First-principles data

InGa$_{5}$Te$_{6}$ (space group Cm, #8) | PBE+D3(BJ) | formation enthalpy: -0.30 eV per atom
InGaSeTe (space group Cm) | PBE+D3(BJ) | formation enthalpy: -0.36 eV per atom
Pb6Sn4Se3STe6 (space group C2) | LDA | formation enthalpy: -0.37 eV per atom
YInSc5N7 (space group Cm) | TPSS (remark: doubtful: it includes the strain energy of another functional's geometry) | formation enthalpy: -1.63 eV per atom
Ga4AlAs5 (space group Cm) | r2SCAN | formation enthalpy: -0.49 eV per atom
NbWSe$_{4}$ (space group C2/m, #12), atomically thin sheet, thickness 1 layer | r2SCAN (remark: doubtful: it includes the strain energy of another functional's geometry) | formation enthalpy: -0.74 eV per atom
Ti$_{2}$Ni$_{2}$SiGe (space group Pmn2$_{1}$, #31) | MS2 (remark: doubtful: it includes the strain energy of another functional's geometry) | formation enthalpy: -0.74 eV per atom
Nb$_{6}$AlSn (space group Pm-3, #200) | SCAN | formation enthalpy: -0.24 eV per atom
WGeSi (space group I4mm, #107) | PBE | formation enthalpy: -0.11 eV per atom
CsNa$_{4}$Ba (space group P-6m2, #187) | PBEsol | formation enthalpy: 0.02 eV per atom
Ti$_{3}$Pb (space group P6$_{3}$/mmc, #194) | PBE (remark: doubtful: it includes the strain energy of another functional's geometry) | formation enthalpy: -0.03 eV per atom
Al5InAs6 (space group Cm) | PBEsol | formation enthalpy: -0.39 eV per atom
lanthanum titanium trioxide (space group I4/mcm, #140) | PBE | formation enthalpy: -3.19 eV per atom
CrPd$_{3}$Co$_{2}$O$_{6}$ (space group C2/m, #12) | LDA (remark: doubtful: it includes the strain energy of another functional's geometry) | formation enthalpy: -1.34 eV per atom
BiSbTe$_{3}$ (space group R3m, #160) | LDA | formation enthalpy: -0.16 eV per atom
TaNbTe$_{4}$Se$_{4}$ (space group P2, #3) | PBE+SOC (remark: doubtful: it includes the strain energy of another functional's geometry) | formation enthalpy: -0.39 eV per atom
SiGeCOS (space group Cc, #9) | PBE | formation enthalpy: -0.47 eV per atom
cobalt titanium trioxide (space group R-3, #148) | PBE (remark: doubtful: it includes the strain energy of another functional's geometry) | formation enthalpy: -2.11 eV per atom; vs lab value: formation enthalpy = -1208 kJ/mol (298 K, Kubaschewski's thermochemical tables)
tungsten sulfide selenide, atomically thin sheet | PET-OMAD-S+D3(BJ) (machine-learned potential) | formation enthalpy: -0.64 eV per atom
SrEuSi$_{3}$Ge (space group Imm2, #44) | r2SCAN (remark: doubtful: it includes the strain energy of another functional's geometry) | formation enthalpy: -0.49 eV per atom
HfZr$_{2}$Se$_{6}$ (space group P-31m, #162), atomically thin sheet, thickness 1 layer | LDA | formation enthalpy: -1.34 eV per atom
nickel monoselenide (space group P4/nmm, #129), atomically thin sheet, thickness 1 layer | LDA (remark: doubtful: it includes the strain energy of another functional's geometry) | formation enthalpy: 0.03 eV per atom
caesium silver bismuth bromide (space group P4/mmm, #123) | LDA | formation enthalpy: -1.36 eV per atom
CoPd$_{2}$Ni$_{2}$ (space group I4mm, #107) | PET-OMat-S (machine-learned potential) | formation enthalpy: 0.03 eV per atom